DFT results

With r2SCAN+U, we obtain for delafossite AgCoO2 (R-3m) a net magnetization of 0.00 μ_B/atom. Calculations on ScPt3Ga6 (P63/mcm) with DFT (r2SCAN) yield a formation energy from the elements of -0.58 eV/atom. Calculations on B1 YbTe with r2SCAN+rVV10 yield an average volume per atom of 30.2 Å3/atom. When it is measured, the volume is 32.31 Å³/atom (diffraction). Calculations on the (100) surface of AgScS2 (Pnma) with DFT (r2SCAN) yield an E_surf of 0.47 J m⁻². Calculations on BeInAlS4 (I-4) with DFT (r2SCAN) yield an average volume per atom of 20.8 Å3/atom. With DFT (r2SCAN), we obtain for Hf3Zr2NbN6 (C2/m) a mass per unit volume of 10.64 g cm⁻³, an energy above the convex hull of competing phases of 60 meV/atom, a cohesive energy of 7.27 eV/atom and a DOS(E_F) of 0.28 per eV per atom. With DFT (r2SCAN), we obtain for TiV4B6 (Cmmm) a G-modulus of 249 GPa and a tensile modulus of 577 GPa. With DD-r2SCANH with spin-orbit coupling, we obtain for NaSrCdAlS4 (Pc) a theoretical band gap of 4.57 eV. With DFT (r2SCAN), we obtain for Na11AgAl4F24 (R3) (remark: without LO-TO splitting) a highest-frequency Γ mode without LO–TO splitting of 624 cm⁻¹. Calculations on GeSbTe (P-3m1) with r2SCAN+rVV10 yield a bulk elastic modulus of 34 GPa. With r2SCAN+rVV10, we obtain for Pb4MgSeS4 (I4/m) an ε_s of 86.0. With DFT (r2SCAN), we obtain for Mn3Al5 (I4/mmm) a bulk elastic modulus of 99 GPa. With DFT (r2SCAN), we obtain for the (131) surface of Sc2MoB5 (Cmcm) an E_surf of 2.61 J m⁻². Calculations on MgZr(BO3)2 (R-3) (temperature: 300) with Boltzmann equation in r2SCAN yield a κ_l,avg (300 K, phonon BTE, r2SCAN) of 9.16 W/m-K, a lowest principal lattice thermal conductivity at 300 K from the phonon Boltzmann equation with r2SCAN force constants of 7.76 W/m-K, a κ_L anisotropy (max/min) at 300 K from the r²SCAN phonon BTE of 1.27, an average frequency-normalised phonon linewidth at 300 K (Boltzmann transport, r2SCAN) of 1.23 % and a coherence fraction κ_C/(κ_P + κ_C) at 300 K from r2SCAN BTE calculations of 3.18 %. With Boltzmann equation in PET-MAD, on a structure that the potential relaxed and DFT didn't, we obtain for LaAsO4 (I41/amd) (temperature: 300) an average lattice thermal conductivity at 300 K from the Boltzmann transport equation with a machine-learned potential of 8.98 W/m-K, a largest eigenvalue of the κ_l tensor at 300 K (MLIP + BTE) of 12.33 W/m-K, a smallest principal value of the MLIP-based BTE lattice thermal conductivity tensor at 300 K of 7.31 W/m-K, a ratio of maximum to minimum directional lattice thermal conductivity at 300 K from the Boltzmann transport equation with a machine learning interatomic potential of 1.69, a direction-averaged LTC in the isotopically pure limit at 300 K (MLP-based phonon BTE) of 9.00 W/m-K and a mode-averaged relative phonon linewidth ⟨Γ/ω⟩ (MLFF + BTE, 300 K) of 1.32 %. Calculations on YAsSe (Cmce) with DFT (r2SCAN) yield a mass per unit volume of 5.99 g cm⁻³, an energy above the convex hull of competing phases of 9 meV/atom, a cohesive energy of 4.83 eV/atom and a DOS(E_F) of 0.00 per eV per atom. With HSEsol, we obtain for HfGeS4 (Pnma) an ε_s of 12.0. Calculations on Pt2SnSiSe2 (R3) with hybrid DFT (HSE06) yield a theoretical band gap of 1.04 eV. With DFT (r2SCAN), we obtain for the (11-1) surface of Ca4ZrTi3Si4O20 (P-1) an E_surf of 0.81 J m⁻². With DFT (r2SCAN), we obtain for Hf4CN3 (R-3m) a bulk elastic modulus of 270 GPa. Calculations on Bi2Ge2Te5 (P-3m1) with DFT (r2SCAN) yield a theoretical direct gap E_g^dir of 0.28 eV and a theoretical band gap including spin-orbit coupling of 0.00 eV. With r2SCAN+rVV10, we obtain for the (01-13) surface of SmBi8 (P-3m1) a workfunction of 3.99 eV. Calculations on antifluorite Li2Te (Fm-3m) with r2SCAN+rVV10 yield a net magnetization of 0.00 μ_B/atom. With DFT (r2SCAN), we obtain for zinc-blende MgO a mass per unit volume of 2.82 g cm⁻³ and a cohesive energy of 5.10 eV/atom. Experiment gives MgO (Fm-3m) a density of 3.58 g/cm³ (Irtran 5) and a cohesive energy of 242 kcal/mol (heat of vaporization). With G0W0@r2SCAN, with spin-orbit coupling where it matters, averaged at 300 K, over all directions, we obtain for MgInSbTe (R3m) an average hole effective mass (G0W0) of 0.23 m0. Calculations on tetragonal PtS with Meep, on r2SCAN with the gap of HSE06 yield a wire-grid PER at 248 nm of 35.4 dB and a wire-grid polarizer transmittance at 248 nm of 44 %. With DFT (r2SCAN), we obtain for the (01-15) surface of LiPd2Be15 (R-3m) an E_surf of 2.17 J m⁻². Calculations on Ho8Bi3O8Te (P-3m1) with r2SCAN, from the optical spectrum yield an ω_p,intra of 3.56 eV. Calculations on the (010) surface of Bi4As4O11S (Pc) with r2SCAN+D4 yield an E_surf of 0.29 J m⁻². Calculations on Hf3InN (Cmcm) with DFT (r2SCAN) yield a net magnetization of 0.00 μ_B/atom. Calculations on the (102) surface of CdBe3Se4 (I-42m) with DFT (r2SCAN) yield an E_surf of 0.42 J m⁻². Calculations on the (101) surface of HgGeS (P21/m) with r2SCAN+rVV10 yield an ionization energy of 4.95 eV.